| Crystal | Space group | System | Functional | Remark | Result | experiment |
|---|---|---|---|---|---|---|
| B$_{6}$P$_{5}$N | P31m, no. 157 | - | PBEsol | - | hole mass (harmonic mean over directions) 0.385 m_e | - |
| SnSiGe | Cm, no. 8 | - | r2SCAN | - | volume 25.5 Å³/atom | - |
| Al$_{2}$VTi$_{3}$C$_{2}$ | P3m1, no. 156 | Ta atom occupying a Ti lattice site (site 3 of 3), 1 in 12 | PET-OMat-S (machine-learned potential) | - | substitution energy 0.28 eV | - |
| AlGa$_{2}$N$_{3}$ | Imm2, no. 44 | (010) surface, 19.1 Å film | HSE06@PBE | - | electron affinity 3.49 eV | - |
| NiPtSi$_{2}$ | Pmn2$_{1}$, no. 31 | - | SevenNet-l3i5 (machine-learned potential) | - | energy of formation -0.60 eV/atom | - |
| NiFeB$_{2}$ | Pmc2$_{1}$, no. 26 | (010) surface, 11.8 Å film | PBE | doubtful | density of states within about 0.2 eV of the Fermi level 0.692 states/eV per atom | - |
| Fe2Co2PtNi | P4/mmm | (110) surface, 8.2 Å film | PBEsol | doubtful | density of states within about 0.2 eV of the Fermi level 0.902 states/eV per atom; spin polarisation near the Fermi level -71.50 % | - |
| ordered Si$_{0.5}$Sn$_{0.5}$ | P6$_{3}$mc, no. 186 | (11$\bar{2}$0) surface, 6.3 Å film, hydrogen-capped | PBEsol | - | computed band gap 1.94 eV | - |
| wurtzite AlSb | - | (10$\bar{1}$0) surface, 7.5 Å film | PET-OMat-S (machine-learned potential) | - | surface energy 0.48 J/m2 | - |
| TaSiC$_{2}$ | P6$_{3}$mc, no. 186 | In atom occupying a Ta lattice site, 1 in 8 | MACE-MPA-0 (machine-learned potential) | - | substitution energy 1.76 eV | - |
| beta-brass (CuZn) | Pm-3m | (110) surface, 6.3 Å film | LDA | - | work function 4.88 eV | - |
| Ag$_{3}$CuI$_{4}$ | P$\bar{4}$3m, no. 215 | - | r2SCAN | doubtful: it includes the strain energy of another functional's geometry | energy of formation -0.37 eV/atom | - |
| Al$_{2}$NiCo | P2$_{1}$, no. 4 | - | PET-OMat-S (machine-learned potential) | - | bulk modulus 154 GPa | - |
| BiBa$_{2}$SbO$_{4}$Cl$_{2}$ | Amm2, no. 38 | - | WC | - | shear modulus (Hill average) 21.99 GPa; Young's modulus (Hill average) 57.08 GPa; highest zone-centre vibration of the computed cell 557.9 cm⁻¹; Poisson's ratio (Hill average) 0.298; longitudinal speed of sound in a polycrystal 3.620 km/s; transverse speed of sound in a polycrystal 1.943 km/s | - |
| ZnS | - | (110)-cut slab, about 10 Å thick | BLYP+U | - | ionization energy 6.12 eV | - |
| Pb$_{3}$Se$_{2}$Te | C2/c, no. 15 | (010) surface, 19.8 Å film | PET-OMAD-S (machine-learned potential) | - | surface energy 0.38 J/m2 | - |
| ordered GaAs$_{0.5}$P$_{0.5}$ | Cm, no. 8 | - | PBE+D3(BJ) | - | computed band gap 1.06 eV | GaAs0.5P0.5 (alloy, F-43m): band gap = 2.0 eV (300 K) |
| AlTaN2O | Cc | neutral Al vacancy, 40-atom cell | PBE | - | net spin moment of the cell 3 μB; largest spin moment on one atom 0.555 μB | - |
| NbWTe4 | P-6m2 | neutral W vacancy defect (VW), simulation box of 24 atoms | LDA | - | density of states within about 0.4 eV of the Fermi level 0.720 states/eV per atom | - |
| PbSb$_{2}$Te$_{4}$ | R$\bar{3}$m, no. 166 | two-dimensional (2D) nanosheet, 2 layers | r2SCAN+rVV10 | - | electron affinity 4.33 eV | - |
| Cr$_{3}$AlCd$_{2}$S$_{8}$ | R$\bar{3}$m, no. 166 | - | WC | - | net moment 0.64 μB/atom | - |
| orthorhombic perovskite AlScO$_{3}$ | - | (001) surface, 4.9 Å film | PBEsol | - | mean distance to the nearest neighbour 1.881 Å; distance between the film's outermost nuclei 4.021 Å; shortest distance between two atoms 1.825 Å | - |
| ordered Hf$_{0.75}$Zr$_{0.25}$N | P4/mmm, no. 123 | C atom occupying a N lattice site (next to 2 Hf and 4 Zr), 1 in 16 | SevenNet-0 (machine-learned potential) | - | substitution energy 1.16 eV | - |
| Sc$_{3}$InYN$_{5}$ | Cm, no. 8 | - | PBEsol | - | computed band gap 0.66 eV | - |